DFT results

* YCrS3 [Pnma, #62], temperature: 300 K: r2SCAN median free path (heat carriers) 18 nm, median speed (heat carriers) 2.7 km/s, median lifetime (heat carriers) 6.0 ps
* HfGe [Fm-3m]: PBEsol+SOC electron phonon coupling lambda 0.19, three lowest branches share of lambda 67 %, superconducting temperature 0.00 K, superconducting temperature anisotropic 0.00 K, Sommerfeld coefficient with phonon enhancement 1.0 mJ/(K² mol of formula units), states of both spins at Fermi level 0.18 per eV per atom
* BaSbAsO6 [P312, #149]: r2SCAN highest phonon frequency 721 cm-1, highest longitudinal phonon frequency at gamma 721 cm-1, mean phonon frequency 387 cm-1, Debye temperature of the mean phonon frequency 743 K, widest phonon gap 49 cm-1, zero point energy 72.1 meV/atom
* LuAu4 [I4/m, #87]: r2SCAN superconducting temperature at other mu star (0.10) 0.00 K, superconducting temperature at other mu star (0.16) 0.00 K
* SrCuInTe3 [P2_1/m, #11], temperature: 300 K: r2SCAN+rVV10 lattice thermal conductivity 1.0 W/(m K), isotopically pure lattice thermal conductivity 1.0 W/(m K), lattice thermal conductivity in 100 nm grains 0.83 W/(m K), lattice thermal diffusivity 0.76 mm²/s, isochoric heat capacity 1.36 MJ/(m³ K), heat capacity weighted anharmonic linewidth percent of frequency 4.5
* pyrochlore Nd2Sn2O7: r2SCAN highest polar longitudinal frequency 667 cm-1
* Mg3Ti2O7 [Cmc2_1, #36]: r2SCAN rms displacement along one axis at 298 K (Mg) 0.082 Å, rms displacement along one axis at 298 K (Ti) 0.064 Å, rms displacement along one axis at 298 K (O) 0.076 Å
* YF3 [P6_3cm, #185]: HSE06 electronic permittivity 2.56, refractive index 1.60, birefringence 0.008, reflectance below the gap 0.053, electronic polarisability 3.74 Å³ per formula unit [experimental value: YF3 (Pnma): electronic permittivity = 2.289 (along a, 295 K, polarized infrared reflectance), refractive index = 1.46 (at 2500 nm)]